Computed values

crystal & symmetry & method & atomic volume [Å³ per atom] & measured \\
\hline
monoclinic Ce2N2Po & C2/m & r2SCAN+rVV10 & 21.1 & - \\
tetragonal Dy3ScV4O16 (dysprosium scandium vanadium oxide) & P-4m2 & PBEsol & 12.8 & - \\
cubic Y7S8 (yttrium sulfide) & Fm-3m & r2SCAN+rVV10 & 22.1 & - \\
tetragonal GdCo4P4 (gadolinium cobalt phosphide) & P4/mmm & r2SCAN & 14.8 & - \\
trigonal Cd2Br3 (cadmium bromide) & P-3m1 & r2SCAN+rVV10 & 29.5 & - \\
M-type LuO4Ta & C2/c & r2SCAN & 11.8 & LuO4Ta (P2/c): volume = 11.92 Å³/atom (diffraction) \\
Sc2Pt2Hg & Pmmn & r2SCAN+rVV10 & 19.3 & - \\
orthorhombic intermetallic PrMgSn & Pnma & r2SCAN & 27.5 & - \\